Calculated properties

[r2SCANh] cotunnite-type SnCl2 (Pnma), on the r2SCAN+rVV10 structure: theoretical least direct gap = 4.22 eV [expt.: band gap = 3.9 eV (300 K, diffuse reflectance)]
[MS2] Zn3In2S6 (P3m1): lattice constant a = 3.863 Å, lattice constant c = 18.243 Å [expt.: a = 3.87, c = 18.9 Å (X-ray diffraction)]
[revPBE] cubic GaSb (remark: without LO-TO splitting): highest zone-center phonon = 205 cm-1 [expt.: highest zone-centre phonon = 226 cm⁻¹ (by Raman scattering, on a bulk sample)]
[optB86b-vdW] Bi2Fe4O9 (Pbam) (remark: in its own antiferromagnetic order): magnetic moment = 0.00 μB/atom
[HSE06 hybrid DFT] MgGa2S4 (C2/c): lattice constant a = 12.935 Å, lattice constant b = 22.674 Å, lattice constant c = 6.418 Å, cell angle β = 108.37 degrees
[HSEsol] Ba2B10O17 (P-1) (remark: it relaxed far from the starting structure): theoretical band gap = 7.54 eV
[RPBE] inverse spinel CuFe2O4 (Imma): lattice constant a = 5.821 Å, lattice constant b = 5.832 Å, lattice constant c = 9.139 Å
[r2SCAN meta-GGA] KDP-type NH6AsO4: lattice constant a = 7.581 Å, lattice constant c = 7.803 Å [expt.: a = 7.699 Å (298 K)]
[HSE06+D3] HoPt3 (Pm-3m): lattice constant a = 4.004 Å [expt.: a = 4.058 Å (ordered Cu3Au type)]
[DFT (PBEsol)] Hf3Si2 (P4/mbm): formation energy = -0.87 eV/atom
[PBEsol, Reuss's bound at 300 K, on the crystal relaxed again in that] gray tin (Sn): bulk modulus = 40 GPa [expt.: bulk modulus = 43 GPa (diamond cubic (alpha))]
[revPBE+D3] MAX-phase V2GeC: bulk modulus = 210 GPa [expt.: bulk modulus = 165 GPa (MAX phase)]
[HSEsol] portlandite Ca(OH)2: highest phonon at Γ with LO-TO splitting = 3858 cm⁻¹
[r2SCAN+D3] BaTm2ZnO5 (Pnma): formation energy = -3.29 eV/atom
[PET-MAD, harmonic, on a structure that the potential relaxed and DFT didn't] orthorhombic Ta3N5 (remark: without LO-TO splitting): highest zone-center phonon = 859 cm-1 [expt.: Ta3N5 (orthorhombic Ta3N5, Cmcm): highest zone-centre phonon = 910 cm⁻¹ (film, 300 K, Raman spectroscopy)]
[DFT (PBE)] CsCl-type TlBr (Pm-3m): volume = 33.3 Å³/atom [expt.: volume = 31.52 Å³/atom (diffraction)]
[DFT (PBEsol)] TlAgSe2 (P-31m): magnetic moment = 0.00 μB/atom
[LAK] sillenite Bi12GeO20: formation energy = -1.38 eV/atom
[BEEF-vdW] KB6 (Pm-3m): volume = 10.8 Å³/atom
[rev-vdW-DF2] cubic Tl2O3: theoretical band gap = 0.00 eV [expt.: band gap = 1.6 eV (avicennite)]
[DFT (PBE)] Ga2Sn2S5 (Pna2_1): lattice constant a = 12.732 Å, lattice constant c = 11.028 Å [expt.: a = 12.41, b = 6.22, c = 10.88 Å (diffraction, on the paper's own axes)]
[vdW-DF2] melonite (NiTe2): longitudinal speed of sound = 2.84 km/s, transverse speed of sound = 1.41 km/s, Debye temperature = 140 K
[r2SCAN0] CsCdAuS2 (Cmme): lattice constant a = 6.670 Å, lattice constant b = 14.114 Å, lattice constant c = 6.101 Å [expt.: a = 6.583, b = 14.055, c = 6.037 Å (diffraction, on the paper's own axes)]
[revPBE] corundum-type Mg4Ta2O9 (remark: without LO-TO splitting): highest zone-center phonon = 776 cm-1 [expt.: highest zone-centre phonon = 823 cm⁻¹ (powder, 84 K, Raman scattering)]